First-principles data

At the DFT-r2SCAN level, Ag6SiO8S (I41/amd) shows a volumetric mass density of 6.39 g/cc, an energy relative to competing phases of -13 meV/atom and a cohesive energy of 4.05 eV/atom.

According to DFT-r2SCAN, a neutral gallium-site vacancy (V_{Ga}) in Ga5Rh3Ho2 (Ibam) (remark: 4f moments left out) has a net magnetic moment of the vacancy supercell relative to the pristine supercell of 0.00 Bohr magnetons.

At the DFT-r2SCAN level, perovskite RhSrO3 (Pnma) shows a largest atom-resolved magnetic moment of 0.50 Bohr magnetons, a μ_0M_s of 0.19 T, a magnitude of the spin polarization at the Fermi level of 100 % and a min(E_non-FM) − EFM of 34 meV per magnetic atom.

According to DFT-HSE06, ordered MgSe0.5S0.5 (R-3m) has a calculated smallest direct band-gap energy Eg,dir of 3.71 eV and a calculated band gap in the presence of spin-orbit coupling of 2.75 eV.

At the r2SCANh level, ZnCd2Mg28GeO32 (I4/mmm) shows a net magnetization of 0.0 μ_B/atom.

At the r2SCANh level, Cu3KS2 (C2/m) shows a calculated band gap of 1.4 eV. Measurements on it find a band gap of 1.46 eV (powder, UV-vis absorption).

At the r2SCAN+U level, the (001) face of Ni2NaO4 (P2/m) shows a surface energy σ of 0.6 J/m2.

At the DFT-r2SCAN level, Sn4ZnRu5 (P4/mmm) shows a net magnetization of 0.0 μ_B/atom.